First-principles data

[HISS] fcc argon: calculated band gap = 11.1 eV; vs experiment: band gap = 14.2 eV (exciton series limit in absorption and reflection)
[MS-B86bl] Ti₆Sc₂N (Fm-3m), -1.5% strain applied along the [001] axis: calculated band gap = 0.0 eV
[PBEsol+DMFT] Co₄Pt₄Ge (I4/mmm): calculated band gap = 0.0 eV
[PBE0] Cu₂GeS₂Te (Imm2): calculated band gap = 1.7 eV
[HSE] Zn₃MgSe₂Te₂ (P3m1): calculated band gap = 1.7 eV
[HSE] Hg₂MgSe₃ (Cc): calculated band gap = 1.1 eV
[M08-HX] ZnGa2SeTe3 (C2): calculated band gap = 4.4 eV
[HSE] kesterite CZTS, ε_biax = +1.6% in the (110) plane: calculated band gap = 1.4 eV
[GGA-PBEsol] Ag₂SrGeS₂Se₂ (P1) (remark: doubtful: the gap is so narrow that the bands may be crossed or inverted): calculated band gap = 0.1 eV
[HSE] PtV₂Ta₆ (Immm): calculated band gap = 0.0 eV
[HSE] Pd₅Re (Cmmm), ε_biax = +1.2% in the (001) plane: calculated band gap = 0.0 eV
[MVS] CuNpSbO (P4/nmm): calculated band gap = 0.0 eV